Calculated properties

| Compound | Symmetry | System | Method | Remark | Result | expt. |
|---|---|---|---|---|---|---|
| Zr3RuLi2 | P4/mmm | - | mBEEF | - | density of states within about 0.4 eV of the Fermi level 0.915 states/eV per atom | - |
| In₆P₅As(100) surface | C2, #5 | 18.8 Å slab | DFT-HSE06 | - | ionization energy 5.52 eV | - |
| HfPdSi | P-62m | (10-10) surface, 13.2 Å film | DFT-PBEsol | - | work function 4.26 eV | - |
| K₂MgSnTe₄(100) surface | I4̄2m, #121 | 17.1 Å slab | DFT-PBEsol | - | surface energy 0.21 J/m² | - |
| Mn₅Fe | P6̄m2, #187 | - | PET-OMat-S (machine-learned potential) | - | transverse speed of sound in a polycrystal 3.614 km/s; elastic Debye temperature 537.0 K | - |
| Ag₃Al | C2/c, #15 | neutral Ag vacancy defect (VAg) (next to 8 Ag and 4 Al), 32-atom supercell, Ag-rich conditions | DFT-PBEsol | - | formation energy 0.93 eV | - |
| Ir2Si | Fm-3m | (311) surface, 11.8 Å film | DFT-HSE06 | doubtful: it includes the strain energy of another functional's geometry | surface energy 2.51 J/m² | - |
| Hf₂TiSe₆ | P3̄1m, #162 | - | r2SCAN+D3(BJ) | - | formation energy -1.46 eV per atom | - |
| Ba3SrTa2O9 | P63/m | neutral Sr-on-Ta antisite, 30-atom cell | HSEsol | doubtful: the cell, or its vacuum, may be too small for this result | calculated widest gap near the Fermi level 2.376 eV; calculated gap between filled and empty levels 1.515 eV | - |
| GaAl₃B₂P₆ | C2, #5 | Se atom occupying a P lattice site (SeP) (next to 2 Al and 2 B), 1/18 substitution | DFT-HSE06 | - | calculated widest gap near the Fermi level 1.228 eV; calculated gap between filled and empty levels 0.000 eV | - |
| Na₃ScBr₆(0001) surface | P3̄1c, #163 | 12.9 Å slab | DFT-HSE06 | - | calculated band gap 4.99 eV | - |
| CaMnNiP2 | I-4m2 | neutral Mn vacancy, 25-atom cell | DFT-PBEsol | - | density of states within about 0.4 eV of the Fermi level 0.566 states/eV per atom | - |
| CaMgNi₂In₄ | Amm2, #38 | Zr atom occupying a Ca lattice site (ZrCa), 1/4 substitution | DFT-PBEsol | - | substitution energy 0.43 eV | - |
| Co₂Ag₃Cu₂ | Cm, #8 | neutral antisite Ag on the Co sublattice (AgCo) (next to 5 Ag, 2 Co and 5 Cu), 35-atom supercell, referenced to the pure elements | DFT-PBEsol | - | formation energy -0.62 eV | - |
| Pd4Cu | I4/mmm | (110) surface, 7.7 Å film | BEEF-vdW | - | calculated band gap 0.00 eV | - |
| CuGaSTe(010) surface | Cc, #9 | 12.0 Å slab | DFT-PBEsol | - | calculated smallest direct gap 1.135 eV | - |
| Pt₅Ni₄(001) surface | C2/m, #12 | 22.7 Å slab | DFT-PBEsol | - | magnetic moment 0.45 μB per atom | - |
| Ga₈PAs₆Sb | Pm, #6 | neutral As vacancy defect (VAs) (site 1 of 6), 32-atom host supercell | DFT-PBEsol | - | calculated gap between filled and empty levels 0.000 eV | - |
| Ta₄Mo₅ | I4/mmm, #139 | Hf atom occupying a Ta lattice site (HfTa), 1/12 substitution | OFR2 | - | density of states within about 0.4 eV of the Fermi level 0.717 states/eV per atom | - |
| Ti₃VSi₈ | C2, #5 | Ga atom occupying a Si lattice site (Ga_Si) (site 5 of 6), 1/24 substitution | DFT-r2SCAN | - | density of states within about 0.4 eV of the Fermi level 0.318 states/eV per atom | - |
| CaCu₂Si | R3̄m, #166 | - | DFT-HSE06 | doubtful: it includes the strain energy of another functional's geometry | formation energy -0.29 eV per atom | - |
| CdAlSbS(112̄0) surface | R3m, #160 | 6.4 Å slab | DFT-HSE06 | - | mean distance to the nearest neighbour 2.420 Å; distance between the film's outermost nuclei 4.924 Å; shortest distance between two atoms 2.210 Å | - |
| Hf₃Pd₂NiGaAl₂ | Amm2, #38 | - | mBEEF | doubtful: it includes the strain energy of another functional's geometry | formation energy -0.80 eV per atom | - |
| Pt₂CuAl | P4/mmm, #123 | Mn atom occupying a Cu lattice site (MnCu), 1/8 substitution | DFT-r2SCAN | - | density of states within about 0.4 eV of the Fermi level 0.226 states/eV per atom; spin polarisation near the Fermi level -10.10 %; net spin moment of the cell 4.146 μB; largest spin moment on one atom 3.899 μB | - |
| powellite (CaMoO₄) | - | Pb atom occupying a Mo lattice site (PbMo), 1/8 substitution | DFT (LDA) | - | calculated widest gap near the Fermi level 2.515 eV; calculated gap between filled and empty levels 0.000 eV | undoped CaMoO4 (tetragonal scheelite, I41/a): band gap = 3.79 eV (powder, UV-vis diffuse reflectance) |
| TiSe | P6̄m2, #187 | - | SevenNet-l3i5 (machine-learned potential) | - | formation energy -1.12 eV per atom | TiSe (phase not stated): formation enthalpy = -222 kJ/mol (298.15 K, provisional value, uncertainty 42 kJ/mol, phase homogeneity range uncertain, calorimetry) |
| Ir4InSe8 | F-43m | - | DFT-r2SCAN | - | formation energy -0.41 eV per atom | - |
| Ni₆Zn₂Ge(101̄0) surface | P6̄2m, #189 | 5.9 Å slab | PET-OMat-S (machine-learned potential) | - | surface energy 1.70 J/m² | - |
| AgCrO₃F | C2/m, #12 | P atom occupying an O lattice site (PO) (1-fold site), 1/12 substitution | HSE06+D3(BJ) | - | calculated gap between filled and empty levels 1.358 eV; net spin moment of the cell 1 μB; largest spin moment on one atom 0.664 μB | - |
| KFeMo₂O₈(101̄0) surface | P3̄m1, #164 | 14.8 Å slab | r2SCAN+rVV10 | - | magnetic moment 0.42 μB per atom | - |
| ScBiTe₃ | R3m, #160 | two-dimensional structure, thickness of 2 layers | HSE06+D3 | - | mean distance to the nearest neighbour 2.954 Å; height between the outermost atoms 17.58 Å; mean spacing of the layers 10.43 Å | - |
| InBi | P6̄m2, #187 | - | AM05 | - | density of states within about 0.2 eV of the Fermi level 0.518 states/eV per atom; mean Fermi velocity 10.68 10⁵ m/s | - |